First-principles data

According to PBEsol, WAs2 [P6422, #181] has a computed band gap of 0.00 eV.
According to GW (G0W0@r2SCAN), Be2Cd2ZnHgS6 [Cm, #8] (+2.25% shear strain between [100] and [010]) has a computed band gap of 2.51 eV.
According to HSE06, Ca3BAsO3 [P63/mmc, #194] has a computed band gap of 3.05 eV.
According to HSE06, BaZrN2 [P4/nmm, #129] has a computed band gap of 2.10 eV. When it is measured, the band gap is 1.97 eV (polycrystal, optical absorption edge).
At the HISS+SOC level, RbCsAg3AuP2 [Cm, #8] shows a computed band gap of 1.60 eV.
At the DD-PBE0 level, CsNa2BiBr6 [R3, #146] shows a computed band gap of 5.50 eV.
According to HSE12, Ir [I4/mmm, #139] has a computed band gap of 0.00 eV. In experiments on Ir (Fm-3m), the band gap is 0 eV (a metal, no gap).
At the LDA (VWN) level, Sr2CaSnTe3Se [Pm, #6] shows a computed band gap of 1.72 eV.
At the HSE06 level, KAu2PSe4 [I222, #23] (at 1.5 GPa) shows a computed band gap of 1.57 eV.
At the GW (G0W0@r2SCAN) level, Ga3Al2Sb5 [Imm2, #44] shows a computed band gap of 1.40 eV. Measurements on Al0.4Ga0.6Sb (alloy, F-43m) find a band gap of 1.16 eV (300 K, cast ingot, p-type 8.6e17 to 2.8e18 cm-3, optical).
According to PBEsol, SrSiTeO6 [P-6c2, #188] has a computed band gap of 3.34 eV.
According to PBEsol, Si2GeSn [P3m1, #156] (at 1.5 GPa) has a computed band gap of 0.00 eV.
At the LDA level, KLiMgS2 [I-4m2, #119] shows a computed band gap of 2.91 eV.
According to PBEsol+U, BaCo2F6 [P-31m, #162] has a computed band gap of 3.30 eV.
According to PBEsol, Hf3SeS [Cmcm, #63] has a computed band gap of 0.00 eV.
At the HSE06 level, Si3C [Imm2, #44] shows a computed band gap of 0.00 eV.
According to LDA, ZrTiCo2Cu2In2 [P-4m2, #115] has a computed band gap of 0.00 eV.
According to r2SCAN50+SOC, M-type LuTaO4 [C2/c, #15] (-2.4% biaxial strain in the (001) plane) has a computed band gap of 9.01 eV.
At the r²SCAN level, Pb3Mg2S3Se2 [R3m] shows a computed band gap of 0.84 eV.
At the HISS level, Pd5Pb [C2/m, #12] shows a computed band gap of 0.00 eV.
At the HSE12+SOC level, Ti3WC4 [R-3m] shows a computed band gap of 0.00 eV.
According to HSE06, Hf2TaWSi2 [P-4m2, #115] has a computed band gap of 0.00 eV.
According to LDA (VWN), B2PSb [P-4m2, #115] (on the lattice of B2PAs) has a computed band gap of 0.40 eV.
At the SCAN level, Ge2Si [I-4m2] shows a computed band gap of 0.71 eV.
According to HSE06, Al2PSb [P3m1, #156] (at 1 GPa) has a computed band gap of 0.97 eV.
According to HSE06, CaWSe4 [I41/a] has a computed band gap of 0.91 eV.
At the rVV10 level, InAl3N3Sb [P3m1, #156] shows a computed band gap of 0.00 eV.
At the WC level, TaW2ReP4 [C2, #5] shows a computed band gap of 0.00 eV.
According to HSE06, Ti3Mo3RhCu [R3, #146] has a computed band gap of 0.00 eV.
According to GW (G0W0@r2SCAN), Pb2ZnO2I2 [C2/m, #12] (on the lattice of Pb2CdO2I2) has a computed band gap of 3.06 eV.
At the LC-ωPBE level, Ga4PAs2Sb [I-4, #82] (-1% uniaxial strain along [110]) shows a computed band gap of 5.61 eV.
According to HISS+SOC, KYO2 [P63/mmc, #194] has a computed band gap of 6.54 eV.